Task: estimate the r2SCAN result for NaBiZr₂O₆ (R3) (under biaxial strain of +1% in the (10-10) plane).
Answer: calculated lowest direct band-gap energy E_dir 3.825 eV

Q: What does HSE06@PBE give for ordered Ga₀.₅Al₁.₅O₃ (R3) (shear strain of +1.5% between the [11-20] and [1-100] directions)?
A: The calculated lowest direct band-gap energy E_dir is 6.696 eV.
When Ga0.5Al1.5O3 (alloy, R-3c) is measured, the band gap is 7.88 eV (film, XPS energy-loss onset).

Q: What does PBEsol give for Mn₃NiN (P4/mmm) (ε_[110] = -0.5%, uniaxial)?
A: The net magnetic moment μ is 0.9 μB per atom.

Q: What does PBE give for Sr₂HfMnO₆ (P4/mmm) (-3% uniaxial deformation along [001], cell otherwise fixed) (remark: not the ground state; doubtful)?
A: The density of states within about 0.2 eV of the Fermi energy is 0.150 states/eV per atom, the spin polarization near the Fermi level is 92.29 % and the strain-induced change in total energy is 13.54 meV/atom.

Task: estimate the SevenNet-0 (machine-learned potential) result for alpha-Na₂IrO₃ (under biaxial strain of -4.5% in the (001) plane).
Answer: V/N 11 Å^3/atom

Task: estimate the PET-OMAD-S (machine-learned potential) result for 2H-AlP (+2% uniaxial deformation along [1-100], cell otherwise fixed).
Answer: lowest Γ-point phonon frequency excluding acoustic modes (imaginary reported as negative) 98.82 cm^-1

Q: What does PBE give for Sc2InN3 (P-3m1)?
A: The V/N is 12 Å^3/atom.

Task: estimate the PBEsol result for Ba₂MnFeO₆ (P4/mmm).
Answer: length of lattice vector a 3.887 angstrom, cell parameter along the c axis 7.773 angstrom, mass density 6.808 g cm⁻³ and average nearest-neighbor distance 2.100 angstrom